Computed values

Al15Hg2Ag15O32 (space group #166) / r²SCAN / E_form: -2.04 eV atom⁻¹
Fe2Mn6V7 (space group #123) / r²SCAN / density ρ: 6.77 g/cm3 / ΔE vs. competing phases: 12 meV per atom / E_coh per atom: 4.29 eV atom⁻¹ / density of states at the Fermi level: 0.53 per eV per atom
Ni5La (space group #191) / LDA / V/N: 13.2 Å3/atom [measured: volume 14.42 Å³/atom (diffraction)]
RhNi (space group #141) / r²SCAN / magnetic moment per atom: 0.83 Bohr magnetons per atom
PdCa2C6 (space group #166) / r²SCAN / bulk modulus B: 109 GPa
Zr16N17 (space group #166) / r²SCAN / density ρ: 6.84 g/cm3 / ΔE vs. competing phases: 67 meV per atom / E_coh per atom: 7.08 eV atom⁻¹ / density of states at the Fermi level: 0.18 per eV per atom
BeZnO2(1 0 2) surface (space group #122) / r²SCAN / E_vac − E_VBM: 6.64 eV
Cs2SiP2 (space group #72) / r2SCAN+rVV10 / V/N: 32.4 Å3/atom [measured: volume 32.66 Å³/atom (diffraction)]
MgPb2CaTe2O12 (space group #109) / G₀W₀@r2SCAN / computed Eg^G₀W₀: 2.15 eV
In2Ni3Si2 (space group #11) / r²SCAN / magnetic moment per atom: 0.00 Bohr magnetons per atom
VP2O6 (space group C2/c) / r²SCAN / weighted surface energy γ̄ (Wulff shape): 0.78 J/m² / dominant facet family's share of the equilibrium crystal shape (ECS) area: 44 % / flatness of the crystal's equilibrium form: 1.09 / elongation ratio of the Wulff shape: 1.15 / equilibrium morphology sphericity: 0.90 / formation energy of a 5 nm nanoparticle: -2.292 eV atom⁻¹
Be2HgTe3 (space group #119), point defect H_i / the study of a defect in HSE06 (with r2SCAN+rVV10's lattice and size correction) / HSE06 donor charge transition level below the conduction band minimum: 1.33 eV / HSE06 defect acceptor level above the VBM: 0.54 eV / HSE06 depth of the defect's deepest level from the nearer band edge: 0.54 eV / formation energy of interstitial H⁺ at the valence band maximum (HSE06, relative to H2 gas): 1.41 eV
Zn2GeSiAs4 (space group #82) / DD-RSH-CAM with spin-orbit coupling / computed E_gap: 1.41 eV
YAg (space group Pm-3m) / r²SCAN / bulk modulus B: 73 GPa [measured: bulk modulus 70.1 GPa (single crystal, from measured single-crystal elastic constants)]
alpha-AlLiO2 / RPA on RPBE's orbitals, for r2SCAN's lowest face / E_surf (RPA): 1.09 J/m²
CaRh3Ga2 (space group P6/mmm), (21-30) surface / r²SCAN / vacuum work function: 3.67 eV
ZnHg3S4 (space group #63) / r²SCAN / E_form: -0.36 eV atom⁻¹
Mo2SmTlO8 (space group #126) / r²SCAN / rigidity modulus: 31 GPa / modulus of elasticity: 79 GPa
In4Sb3P (space group #25) / r2SCAN+rVV10 / elongation ratio of the Wulff shape: 1.03 / flatness of the crystal's equilibrium form: 1.01 / dominant facet family's share of the equilibrium crystal shape (ECS) area: 62 % / weighted surface energy γ̄ (Wulff shape): 0.59 J/m² / formation energy of a 5 nm nanoparticle: -0.060 eV atom⁻¹ / equilibrium morphology sphericity: 0.92
ScHfFeCoSi2 (space group Pmn21) / r²SCAN / largest atomic magnetic moment: 1.42 μ_B / Js: 0.00 T / absolute DOS spin polarization at EF: 0.00 % / E(lowest non-FM order) − E(FM): -51 meV per magnetic atom
alpha-GaO(OH) (space group Pnma) / HSE06+D3 / E_form: -1.70 eV atom⁻¹ [measured: formation enthalpy -705.1 kJ/mol, or -1.827 eV/atom (powder, from solubility measurements and heat-capacity entropy)]
Ta2Zn2LiF15 (space group #167) / HSE / computed E_gap: 6.23 eV
MnO(1 0 0) surface (space group #119) / r²SCAN (remark: on (100), next to Mn) / H2 dissociation barrier starting from the gas-phase molecule at the r2SCAN level: 1.55 eV / activation barrier Ea for H2(ads) dissociation calculated with the r2SCAN functional: 1.67 eV / r²SCAN transition state energy for dissociative chemisorption of H2: 1.55 eV / final-state energy for H2 dissociation onto adjacent sites (r2SCAN): 0.99 eV
GeSiS3 (space group #1) / r²SCAN / magnetic moment per atom: 0.00 Bohr magnetons per atom